First-principles data

Compound & Space group & Case & Method & Remark & Theoretical band gap [eV] & experiment \\
\hline
rhombohedral Na$_{2}$SrSnBr$_{6}$ & R3, rhombohedral & - & HLE17 & - & 4.2 & - \\
zircon-type lanthanum orthovanadate & - & - & r2SCAN0 & - & 5.6 & LaVO4 (monoclinic monazite, P21/c): band gap = 3.5 eV (powder) \\
tetragonal YLuVAsO$_{8}$ & I$\bar{4}$m2, tetragonal & - & mBEEF & - & 3.8 & - \\
rhombohedral Ti$_{3}$WC$_{4}$ & R$\bar{3}$m, rhombohedral & - & HSE12+SOC & - & 0.0 & - \\
rhombohedral In$_{5}$N$_{4}$P & R3m, rhombohedral & uniaxially strained by -2.25% along [0001] & HSE06 & - & 0.0 & - \\
GeSi3O8 & P-4 & - & HISS & - & 8.2 & - \\
rhombohedral NaAg$_{2}$ScCl$_{6}$ & R$\bar{3}$, rhombohedral & uniaxially strained by -2% along [1$\bar{1}$00] & r2SCAN & - & 3.3 & - \\
monoclinic VWCN & Pm, monoclinic & - & PBEsol & - & 0.0 & - \\
Cr2Mn & Cmcm & -1.6% biaxial strain in the (010) plane & PBEsol & - & 0.0 & - \\
monoclinic SnLa$_{2}$TiO$_{6}$ & P2$_{1}$/c, monoclinic & - & r2SCAN+rVV10 & - & 1.3 & - \\
BeZn4S5 & I-4m2 & - & HISS & - & 4.3 & - \\
monoclinic Cu$_{2}$ZnSiS$_{3}$Se & Cm, monoclinic & - & GW (G0W0@PBEsol) & - & 1.8 & - \\
zinc aluminate spinel & - & - & LDA & - & 4.0 & - \\
hexagonal Zr$_{3}$Ti$_{3}$Si$_{2}$P & P$\bar{6}$2m, hexagonal & - & PBEsol+DMFT & - & 0.0 & - \\
ScInC & R-3m & - & WC & - & 0.0 & - \\
Na6H4IBr & C2/m & - & optB88-vdW & - & 2.9 & - \\
orthorhombic Y$_{2}$Ru$_{2}$Zn & Immm, orthorhombic & - & r2SCAN & - & 0.0 & - \\
orthorhombic In$_{3}$Al$_{2}$As$_{4}$Sb & Imm2, orthorhombic & - & r2SCAN+D3(BJ) & - & 0.7 & - \\
MgPb2SnSe4 & C2/m & - & M06-HF & - & 4.7 & - \\
cubic ordered Ba$_{0.75}$Sr$_{0.25}$O & Pm$\bar{3}$m, cubic & - & HSE06 & - & 3.5 & - \\
hexagonal TaAu$_{2}$Al & P6$_{3}$/mmc, hexagonal & in the ZrAu$_{2}$Al lattice & HSEsol & - & 0.0 & - \\
FeCd3Se4 & P-42m & - & HSE06 & doubtful: this method may have relaxed the cell to another structure than the given one & 1.7 & - \\
hexagonal K$_{2}$NaBi & P6$_{3}$/mmc, hexagonal & -3% biaxial (0001) strain at constant perpendicular cell length & HSE06 & - & 0.4 & - \\
trigonal InAl$_{3}$P$_{3}$Sb & P3m1, trigonal & in the InGa$_{3}$P$_{3}$Sb lattice & evGW@r2SCAN & - & 1.5 & - \\
monoclinic Na$_{2}$YBiO$_{4}$ & P2/m, monoclinic & at a pressure of 2.5 GPa & HSE06 & - & 3.2 & - \\
triclinic Fe$_{4}$As$_{3}$PTe$_{4}$ & P1, triclinic & - & HSE06 & - & 1.7 & - \\
tetragonal ZrHf$_{2}$Ru$_{3}$ & P4/mmm, tetragonal & in the ZrTi$_{2}$Ru$_{3}$ lattice & HSE06 & - & 0.0 & - \\
orthorhombic Fe$_{2}$Zn$_{2}$OSe$_{3}$ & C222, orthorhombic & in the Fe$_{2}$Zn$_{2}$OTe$_{3}$ lattice & HISS & doubtful: it relaxed to a cell whose proportions differ from the given one's by over 8% & 2.3 & - \\
BaTe3 & P-421m & - & PBE0 & doubtful: the result may owe much to the strain of another method's geometry & 1.9 & - \\
tetragonal PbMoSe$_{4}$ & I4$_{1}$/a, tetragonal & - & GW (G0W0@HSE06) & - & 0.9 & - \\
tetragonal HfPtPdCu & I$\bar{4}$m2, tetragonal & - & BEEF-vdW & - & 0.0 & - \\
RbCuTe & P-6m2 & - & SCAN & - & 0.7 & - \\